DFT results

Crystal  Space group  Functional  Remark  Result  expt.
Ni3VO5  P21/m  r²SCAN+U  -  maximum local magnetic moment 1.70 μB; magnetisation μ0M 0.39 T; energy by which FM order is favored over the best competing order -55 meV per magnetic atom  -
Ta2VBi  Pm  r²SCAN+rVV10  the magnetic order is undecided  maximum local magnetic moment 0.21 μB; magnetisation μ0M 0.00 T; magnitude of the spin polarization at the Fermi level 1 %; energy by which FM order is favored over the best competing order 1 meV per magnetic atom  -
Ni2Zr(CN2)N2  C2/m  r²SCAN+rVV10  the magnetic order is undecided  maximum local magnetic moment 1.22 μB; magnetisation μ0M 0.00 T  -
Al2VO4  R-3m  r²SCAN+U  -  maximum local magnetic moment 2.15 μB; magnetisation μ0M 0.00 T; magnitude of the spin polarization at the Fermi level 0.00 %; energy by which FM order is favored over the best competing order -165 meV per magnetic atom  -
rhombohedral LaNiO3  -  r²SCAN  -  maximum local magnetic moment 0.98 μB; magnetisation μ0M 0.21 T; magnitude of the spin polarization at the Fermi level 100 %; energy by which FM order is favored over the best competing order 13 meV per magnetic atom  -
MnInAl2  Cmcm  r²SCAN  the magnetic order is undecided  maximum local magnetic moment 3.40 μB; magnetisation μ0M 0.00 T; magnitude of the spin polarization at the Fermi level 0.00 %; energy by which FM order is favored over the best competing order -1 meV per magnetic atom  -
YFeScCrN4  P21/m  r²SCAN  -  maximum local magnetic moment 3.28 μB; magnetisation μ0M 0.00 T; energy by which FM order is favored over the best competing order -208 meV per magnetic atom  -
Mg2VO4  Cm  r²SCAN  the magnetic order is undecided  maximum local magnetic moment 0.78 μB; magnetisation μ0M 0.16 T; energy by which FM order is favored over the best competing order 0.0 meV per magnetic atom  -
Y3O5  P63/mcm  r²SCAN  -  maximum local magnetic moment 0.36 μB; magnetisation μ0M 0.00 T; energy by which FM order is favored over the best competing order -45 meV per magnetic atom  -
Heusler Rh2MnGe  Fm-3m  r²SCAN  -  maximum local magnetic moment 3.87 μB; magnetisation μ0M 1.06 T; magnitude of the spin polarization at the Fermi level 83 %; energy by which FM order is favored over the best competing order 144 meV per magnetic atom  saturation moment per atom 1.155 μB (saturation magnetisation)
Ba2As  I4/mmm  r²SCAN+rVV10  the magnetic order is undecided  maximum local magnetic moment 0.04 μB; magnetisation μ0M 0.01 T; magnitude of the spin polarization at the Fermi level 2 %  -
Ti5ReO12  P2/c  r²SCAN+U  -  maximum local magnetic moment 1.28 μB; magnetisation μ0M 0.00 T; energy by which FM order is favored over the best competing order -33 meV per magnetic atom  -
ZrTiCr2Ge2  P-62m  r²SCAN  -  maximum local magnetic moment 2.49 μB; magnetisation μ0M 0.46 T; magnitude of the spin polarization at the Fermi level 16 %; energy by which FM order is favored over the best competing order 113 meV per magnetic atom  -
Co3In  P21/m  r²SCAN  the magnetic order is undecided  maximum local magnetic moment 1.89 μB; magnetisation μ0M 1.06 T; magnitude of the spin polarization at the Fermi level 60 %; energy by which FM order is favored over the best competing order 1 meV per magnetic atom  -
SrTiC  P42/m  r²SCAN  -  maximum local magnetic moment 0.10 μB; magnetisation μ0M 0.00 T; magnitude of the spin polarization at the Fermi level 0.00 %; energy by which FM order is favored over the best competing order -13 meV per magnetic atom  -
HfNbO4  I41md  r²SCAN  -  maximum local magnetic moment 0.46 μB; magnetisation μ0M 0.00 T  -
Cu3NiO4  P-1  r²SCAN+U  -  maximum local magnetic moment 1.64 μB; magnetisation μ0M 0.00 T; energy by which FM order is favored over the best competing order -41 meV per magnetic atom  -
Li2RuVO6  Pc  r²SCAN  -  maximum local magnetic moment 1.28 μB; magnetisation μ0M 0.00 T; energy by which FM order is favored over the best competing order -159 meV per magnetic atom  -
Sc2MoN3  C222  r²SCAN  -  maximum local magnetic moment 1.08 μB; magnetisation μ0M 0.00 T  -
Sc2IrO5  P1  r²SCAN  -  maximum local magnetic moment 0.29 μB; magnetisation μ0M 0.00 T; magnitude of the spin polarization at the Fermi level 0.00 %; energy by which FM order is favored over the best competing order -4 meV per magnetic atom  -
BaLa5Ga3  P1  r²SCAN  the magnetic order is undecided  maximum local magnetic moment 0.17 μB; magnetisation μ0M 0.05 T; magnitude of the spin polarization at the Fermi level 7 %  -
Cu3NiO6  R-3m  r²SCAN+U  -  maximum local magnetic moment 0.22 μB; magnetisation μ0M 0.09 T; magnitude of the spin polarization at the Fermi level 97 %; energy by which FM order is favored over the best competing order 4.8 meV per magnetic atom  -
Ni2MoSe5  P2/c  r²SCAN+rVV10  -  maximum local magnetic moment 0.51 μB; magnetisation μ0M 0.02 T; magnitude of the spin polarization at the Fermi level 14 %  -
Co2RhGa4  I4/mmm  r²SCAN  -  maximum local magnetic moment 1.07 μB; magnetisation μ0M 0.00 T; magnitude of the spin polarization at the Fermi level 0.00 %; energy by which FM order is favored over the best competing order -25 meV per magnetic atom  -